{"compound": "Sc2O3", "space_group": "C2/m", "system": "-3.6% uniaxial strain along [001], other dimensions held", "method": "DFT-r2SCAN", "mean electron effective mass [m_e]": 3.22}
{"compound": "SeBr", "space_group": "Aea2", "system": "+1.6% biaxial strain in the (010) plane", "method": "rev-vdW-DF2", "mean electron effective mass [m_e]": 0.77}
{"compound": "O5TiW", "space_group": "I4mm, no. 107", "method": "DFT (LDA)", "remark": "doubtful", "mean electron effective mass [m_e]": 0.36}
{"compound": "Ga2N4ScY", "space_group": "Cm, no. 8", "method": "DFT-PBE", "mean electron effective mass [m_e]": 0.18}
{"compound": "HfSeS", "space_group": "P3m1", "method": "vdW-DF2", "mean electron effective mass [m_e]": 0.65}
{"compound": "O9Pb3Ti2Zr", "space_group": "Pm, no. 6", "system": "shear strain of +3% between the [100] and [010] directions", "method": "DFT-r2SCAN", "remark": "doubtful", "mean electron effective mass [m_e]": 1.08}
{"compound": "Ti2Si3C5", "space_group": "P3m1", "system": "+1% uniaxial strain along [0001], other dimensions held", "method": "DFT (LDA)", "remark": "doubtful", "mean electron effective mass [m_e]": 0.93}
{"compound": "ordered Si0.5Ge2.5N4", "space_group": "Pm, no. 6", "system": "+1.5% (001) biaxial strain", "method": "PBEsol+D3(BJ)", "mean electron effective mass [m_e]": 0.28}
{"compound": "HfO6Pb2Ti", "space_group": "R3m, no. 160", "method": "DFT-PBE", "mean electron effective mass [m_e]": 1.38}
{"compound": "Pb9TiO11", "space_group": "P4", "system": "-2.25% biaxial strain in the (001) plane", "method": "PBE+D3(BJ)", "mean electron effective mass [m_e]": 0.53}
{"compound": "AlInN4Sc2", "space_group": "Cm, no. 8", "system": "at a pressure of 5 GPa", "method": "DFT-PBE", "mean electron effective mass [m_e]": 0.53}
{"compound": "ordered Sn0.2Si0.8C", "space_group": "I-4m2, no. 119", "method": "DFT-PBE", "mean electron effective mass [m_e]": 0.30}
{"compound": "MgSbF5", "space_group": "P21/c", "system": "+0.8% biaxial strain in the (010) plane", "method": "DFT-PBE", "mean electron effective mass [m_e]": 0.92}
{"compound": "Mo3SeTe7W", "space_group": "P3m1, no. 156", "system": "+1.5% biaxial strain in (0001), no Poisson relaxation", "method": "rVV10", "mean electron effective mass [m_e]": 0.51}
{"compound": "ScInN2", "space_group": "R-3m", "method": "DFT-PBE", "mean electron effective mass [m_e]": 0.73}
{"compound": "wurtzite SZn", "space_group": "P63mc, no. 186", "method": "TPSS", "mean electron effective mass [m_e]": 0.19, "observed": "electron mass 0.28 m_e (experimental value quoted from Madelung's 1992 compilation)"}
{"compound": "Ge2HfO8Zr", "space_group": "Pmmm, no. 47", "method": "DFT-PBE", "mean electron effective mass [m_e]": 0.25}
{"compound": "HfTi3O8", "space_group": "Cmmm", "system": "+0.75% biaxial strain in the (010) plane", "method": "DFT-PBEsol", "remark": "doubtful", "mean electron effective mass [m_e]": 1.01}
{"compound": "ordered Hf0.75Ti0.25Se2", "system": "freestanding sheet, ε_yy = +1%, other strain components zero, y in-plane and ⊥ shortest lattice vector", "method": "GLLB-SC", "mean electron effective mass [m_e]": 0.50}
{"compound": "chalcopyrite AlCuS2", "method": "DFT-PBEsol", "mean electron effective mass [m_e]": 0.21, "observed": "electron mass 0.12 m_e (single crystal, exciton reflectivity analysis)"}
{"compound": "MgO2Sn", "space_group": "P4mm, no. 99", "system": "lattice parameters set to CdSnO2 values", "method": "rev-vdW-DF2", "remark": "doubtful", "mean electron effective mass [m_e]": 0.54}
{"compound": "ordered Ge1.5Si1.5N4", "space_group": "Pm, no. 6", "method": "PBEsol+D3(BJ)", "mean electron effective mass [m_e]": 0.37}
{"compound": "O4SiTi", "space_group": "F-43m, no. 216", "method": "DFT-r2SCAN", "mean electron effective mass [m_e]": 4.03}
{"compound": "berlinite AlO4P", "space_group": "P3121, no. 152", "system": "shear strain of +2.4% between the [1-100] and [11-20] directions", "method": "optB88-vdW", "mean electron effective mass [m_e]": 0.54}